{"formula": "WMo3N4", "sg": "P-3m1", "xc": "PET-OMat-S (machine-learned potential)", "volume [Å^3/atom]": 10}
{"formula": "γ-PtBi2", "xc": "PET-OMat-S (machine-learned potential)", "volume [Å^3/atom]": 27, "lab value": "PtBi2 (Pa-3): volume 25.09 Å³/atom (diffraction)"}
{"formula": "Hf3ZrO8", "sg": "I-42m", "case": "-1% [001] uniaxial strain", "xc": "MACE-MPA-0 (machine-learned potential)", "volume [Å^3/atom]": 11}
{"formula": "InGaN2", "sg": "P3m1", "case": "at 6 GPa", "xc": "DFT-PBE", "volume [Å^3/atom]": 13}
{"formula": "Ba3ZrTi2O9", "sg": "Pmm2", "case": "at 8 GPa", "xc": "DFT-PBE", "volume [Å^3/atom]": 13}
{"formula": "Au2Ga2SSe3", "sg": "P3m1", "xc": "r²SCAN+D4", "volume [Å^3/atom]": 24}
{"formula": "Mn2SeTe", "sg": "P-6m2", "xc": "DFT-PBE", "remark": "not the ground state", "volume [Å^3/atom]": 21}
{"formula": "ZrNb7N8", "sg": "Cmmm", "xc": "PET-OMAD-S (machine-learned potential)", "volume [Å^3/atom]": 11}